Computed values

With r2SCAN meta-GGA, we obtain for triclinic Al24WB7N32 (space group P1) a bulk modulus of 208 GPa.
Calculations on Li2NiSi (space group P63/mmc) with r2SCAN meta-GGA yield a bulk modulus of 57 GPa.
Calculations on monoclinic intermetallic Y5Ir2 (space group C2/c) with r2SCAN meta-GGA yield a bulk modulus of 71 GPa.
Calculations on orthorhombic copper antimonide (Cu11Sb3) (space group Amm2) with r2SCAN meta-GGA yield a bulk modulus of 119 GPa.
With DFT (PBEsol), we obtain for MgZnGe (space group P4/nmm) a bulk modulus of 66 GPa.
Calculations on zinc-blende BP with r2SCAN+rVV10 yield a bulk modulus of 171 GPa. When BP (F-43m) is measured, the bulk modulus is 172 GPa.
With r2SCAN meta-GGA, we obtain for β-InSe a bulk modulus of 19 GPa. Experimentally, InSe (3-layer polytype, R3m) has a bulk modulus of 35 GPa (ultrasonic measurement).
With r2SCAN meta-GGA, we obtain for monoclinic Cd2As2O7 (space group C2/c) a bulk modulus of 101 GPa.